Simulation summary

Formula, Space group, Case, measured, Method, Remark, Result
B31 nickel monosilicide, -, -1% [010] uniaxial strain, unstrained NiSi (Pnma): volume 12.15 Å³/atom (diffraction), GFN1-xTB (tight binding), doubtful: it relaxed to a cell whose proportions differ from the given one's by over 8%, volume 13.9 Å³ per atom
Hf2Li, I4/mmm, on the lattice of Hf2Ag, -, MACE-MPA-0 (machine-learned potential), without LO-TO splitting, top zone-centre optical mode 358 cm-1
Ba2YPaO6, #225, external pressure of 2.5 GPa, -, DFT-r2SCAN, doubtful, direction-averaged hole mass m_h (harmonic mean) 0.999 m_e
Sn2Ge2SSe3, Pm, at 2 GPa, -, rev-vdW-DF2, -, a 4.344 Å; b 3.952 Å; c-axis length 10.92 Å; volumetric mass density 5.771 g cm⁻³; average nearest-neighbour interatomic distance 2.632 Å
rock salt magnesium oxide, -, -, band gap 8.0 eV (NaCl type), GW (G0W0@PBEsol), -, theoretical smallest valence-to-conduction band gap at the same k-point 7.235 eV
SnPtTe4, #10, +1.2% [010] uniaxial strain, -, DFT-PBEsol, -, density of electronic states g(E) within roughly 0.2 eV on either side of the Fermi level 0.378 states/eV per atom; ΔE vs. the undeformed cell 0.874 meV atom⁻¹; applied uniaxial stress (σ > 0 for tension) 0.909 GPa
Al3AsSb2, #156, "biaxial ε_∥ = -3%, (10-10) plane", -, DFT-PBEsol, doubtful: the gap is so narrow that the bands may be inverted, conduction-band effective mass 0.12 m_e
willemite-II Si3N4, I-43d, -, "Si3N4 (amorphous): electron mass 0.5 m_e (film, approximate value)", r2SCAN+D4, -, conduction-band effective mass 0.60 m_e
V3Si, Fm-3m, -, V3Si (Pm-3n): volume 13.03 Å³/atom (diffraction), DFT-PBE, -, volume 13.0 Å³ per atom
YBiAlN3, #44, external pressure of 4 GPa, -, DFT-PBEsol, -, direction-averaged hole mass m_h (harmonic mean) 0.361 m_e
lanthanum copper oxytelluride (LaCuOTe), #129, "[110], [001] shear strain component = +6.75%", -, PET-OMAD-S (machine-learned potential), -, ΔE vs. the undeformed cell -0.616 meV atom⁻¹; shear stress 0.788 GPa
indium vanadate (InVO4), #65, -, -, PW91, -, theoretical electronic band gap 0.53 eV
La4N3F3, P2/m, -1.5% biaxial strain in the (001) plane, -, HSEsol, -, theoretical electronic band gap 1.83 eV
InGaY2N4, Pm, -, -, DFT-r2SCAN, -, volumetric mass density 5.503 g cm⁻³; average nearest-neighbour interatomic distance 2.087 Å; a 5.504 Å; b 3.635 Å; c-axis length 6.311 Å; β (conventional cell) 90.02 °
Zn3S2Se, #156, -, -, DFT-PBEsol, -, lowest zone-centre optic mode frequency (negative when imaginary) 33.03 cm-1; mean electronic dielectric constant ε_∞ 6.526; zero-frequency electronic refractive index (directional average) 2.555
InAl3B2N6, #156, -, -, PET-MAD-S 1.6 (machine-learned potential), -, stiffness matrix element C44 84.94 GPa; Poisson's ratio (Voigt–Reuss–Hill average) 0.382
GeSb2Se4, #160, -, -, rVV10, -, volumetric mass density 5.502 g cm⁻³; average nearest-neighbour interatomic distance 2.825 Å; a 4.087 Å; c-axis length 39.55 Å; closest interatomic contact involving germanium 2.691 Å
W4Se5S3, #8, "biaxial ε_∥ = -1.2%, (100) plane", -, GFN1-xTB (tight binding), -, volume 17.7 Å³ per atom
SnGe, #12, "biaxial ε_∥ = +1.5%, (010) plane", -, DFT-PBEsol, -, theoretical electronic band gap 0.00 eV
barium aluminum tantalate (Ba2AlTaO6), #123, -, -, DFT-PBEsol, -, volume 12.7 Å³ per atom
NbGe2Sb, #160, -, -, SCAN, -, theoretical electronic band gap 0.00 eV
Heusler TiCo2Sn, -, -, -, optB88-vdW, doubtful, density of electronic states g(E) within roughly 0.2 eV on either side of the Fermi level 0.410 states/eV per atom; spin polarization P close to the Fermi level 39.74 %
MgLaScO4, #107, -, -, DFT-r2SCAN, -, volume 12.3 Å³ per atom
In2GaAlSb4, #6, "biaxial ε_∥ = +0.8%, (100) plane", -, DFT-PBEsol, -, maximum first-shell Sb–neighbour separation r_max 2.834 Å; lattice strain Δd/d_0 of the (100) planes -0.820 %